Calculated properties

According to HLE17, InGaSb2 in No. 156 has a calculated E_gap of 0.00 eV. When Ga0.5In0.5Sb (alloy, F-43m) is measured, the band gap is 0.34 eV.
According to HSE06, Ba2CN2Cl2 in No. 12 (lattice parameters set to Sr2CN2Cl2 values) has a calculated E_gap of 5.39 eV.
According to mBEEF, LaYCu2In6 in No. 38 has a calculated E_gap of 0.00 eV.
At the HSE06 level, CsNO2 in No. 8 shows a calculated E_gap of 4.53 eV.
At the HSE06 level, monoclinic Ba2BiTaO6 (+2% (100) biaxial strain) shows a calculated E_gap of 3.51 eV. Experiment gives Ba2BiTaO6 (R-3) a band gap of 3.2 eV (film, 40 nm, optical absorption).
According to r2SCAN, CaZn3SeTe3 in R3m (at 6 GPa) has a calculated E_gap of 2.11 eV.
At the LDA level, LaLiSTe in No. 166 (biaxially strained by +1.5% in the (10-10) plane, cell otherwise fixed) shows a calculated E_gap of 1.97 eV.
According to LDA, Mg3ZnO4 in No. 221 (at a pressure of 20 GPa) has a calculated E_gap of 3.11 eV.
At the LAK level, MgAuIn in No. 216 shows a calculated E_gap of 0.00 eV.
At the r2SCAN level, InSb (remark: doubtful: the gap is so narrow that the bands may be crossed or inverted) shows a calculated E_gap of 0.03 eV. Experimentally, it has a band gap of 0.16 eV.
At the PBEsol level, LaPtAs in No. 187 shows a calculated E_gap of 0.00 eV.
According to HSE06+D3, NBrCl in No. 2 (+0.8% (100) biaxial strain) has a calculated E_gap of 3.24 eV.
According to SCAN+rVV10, NbRh2Zn in I4/mmm has a calculated E_gap of 0.00 eV.
At the r2SCAN+D3(BJ)-ATM level, K2GaF5 in P4/mmm shows a calculated E_gap of 6.73 eV.
At the PBEsol level, MoTi8 in I4/mmm shows a calculated E_gap of 0.00 eV.
At the HSE06 level, Rb2BaSn2Te4 in No. 12 shows a calculated E_gap of 1.06 eV.